Crystal  Symmetry  System  Functional  V/N [Å3/atom]  observed
chalcopyrite copper gallium sulfide  -  +1.5% uniaxial deformation along [100]  PET-OMat-S (machine-learned potential)  19.2  unstrained CuGaS2 (I-42d): volume 18.75 Å³/atom (diffraction)
BPd3Sr  Imma  -  MACE-MPA-0 (machine-learned potential)  18.9  -
AsCaNPb2  P4/mmm  -  DFT (LDA)  22.4  -
TaRhAu  I4mm  -2.4% biaxial strain in the (001) plane  DFT (r2SCAN)  16.0  -
GdNiSi  I41md  -  SevenNet-0 (machine-learned potential)  18.5  -
C6I2N4S2  P21/c  at p = 6 GPa  r²SCAN+D3(BJ)  14.2  -
C6Nb5Ta  R32  ε_biax = -0.5% in the (0001) plane  DFT (r2SCAN)  13.0  -
Al3CuNi2Y3  P-62m  -  DFT-PBEsol  17.9  -
Au2In6Pd  C2/c  -  PET-OMat-S (machine-learned potential)  24.0  -
Pt2Se7TeV2  P3m1  ferromagnetic (10-10) sheets with alternating magnetization  rVV10  22.6  -
Al6CuRu2  Immm  -  hybrid DFT (HSE06)  16.5  -
dry ice (carbon dioxide)  -  -  HSE06+D3  15.3  volume 14.82 Å³/atom (150 K, diffraction)
Co2Cu2Ni  P-1  -  MACE-MPA-0 (machine-learned potential)  11.3  -
BaCuO6Te  P312  -  GAM  15.4  -
Co2PtSi3Ti3  Cm  -  PET-OMat-S (machine-learned potential)  15.0  -
alpha-ThSi2-type lanthanum disilicide  -  -  DFT (LDA)  20.6  -